First-principles data

monoclinic ordered ZnSn0.5Si0.5N2 [Pm, #6]
functional: optB88-vdW
remark: doubtful: it includes the strain energy of another functional's geometry
heat of formation: -0.45 eV atom⁻¹

trigonal Ba3HfSn2O9 [P-3m1, #164]
functional: PBEsol
heat of formation: -2.75 eV atom⁻¹

orthorhombic AgCNS [Pnnm, #58]
functional: PBEsol
heat of formation: 0.27 eV atom⁻¹
experimental value: AgCNS (C2/c): formation enthalpy = 88 kJ/mol (298 K)

Nb2V2GeSi [P4mm]
functional: LDA
heat of formation: -0.58 eV atom⁻¹